Simulation summary

compound; symmetry; system; method; remark; result; experiment
Co2PtCu5; Cmmm, orthorhombic; neutral copper vacancy (next to 4 Co, 6 Cu and 2 Pt), 32-atom cell; hybrid DFT (HSE06); doubtful: the cells may be in different spin or electronic states, so their differences needn't come from the stated change; "electronic density of states near the Fermi level (within about 0.4 eV) 0.245 states/eV per atom; spin polarization ratio near the Fermi energy -10.90 %; net μ_spin per cell 16.66 μB; maximum atom-resolved spin moment 2.424 μB"; -
La6As2SeS3; C2/m, monoclinic; neutral lanthanum vacancy (next to 2 As, 3 S and 1 Se), 36-atom cell; DFT (r2SCAN); -; electronic density of states near the Fermi level (within about 0.4 eV) 0.380 states/eV per atom; -
Ca2C2At; C2/c; (010) surface, 8.5 Å film; SG4; -; work function φ 2.28 eV; -
Ag2Zn5Al; I4/mmm, tetragonal; neutral zinc vacancy (next to 4 Ag and 8 Zn), 32-atom cell, from the pure elements; DFT-PBEsol; -; defect formation enthalpy ΔH_f 0.36 eV; -
ordered CdS0.4Te0.6; Imm2, orthorhombic; -; PET-OMat-S+D3(BJ) (machine-learned potential); -; "isotropic shear modulus μ (Hill approximation) 13.68 GPa; Young's modulus E in the Hill approximation 37.28 GPa; isotropic Poisson ratio (VRH) 0.363; polycrystalline P-wave velocity 3.399 km/s; isotropic aggregate V_S 1.577 km/s; Θ_D (elastic) 169.3 K"; -
Fe3CoPtNi3; Pmm2, orthorhombic; -; EAM (force field); -; V/N 11.4 Å^3/atom; -
americium(III) oxychloride (AmOCl); P4/nmm, tetragonal; -; PBEsol+SOC; -; magnetic moment 1.88 μ_B/atom; -
Mg2AgGaS4; I-42m, tetragonal; -; SevenNet-0 (machine-learned potential); -; V/N 22.7 Å^3/atom; -
TiB; Pnma; -; DFT (r2SCAN); -; "cell parameter a 6.103 angstrom; b-axis length 3.047 angstrom; unit-cell parameter c 4.557 angstrom"; a = 6.14, b = 3.06, c = 4.57 Å (polycrystal, Debye-Scherrer X-ray powder diffraction, on the paper's own axes)
SrScCuTe3(110); Cmcm, orthorhombic; 4.0 Å film; WC; doubtful: it includes the strain energy of another functional's geometry; γ_surf 0.65 J/m2; -
NbCrN; P4/nmm, tetragonal; neutral nitrogen vacancy, 24-atom cell; hybrid DFT (HSE06); -; electronic density of states near the Fermi level (within about 0.4 eV) 0.317 states/eV per atom; -
Mg3Y2Co2(100); Cmmm, orthorhombic; 3.7 Å film; HISS; -; computed VBM–CBM gap 0.00 eV; -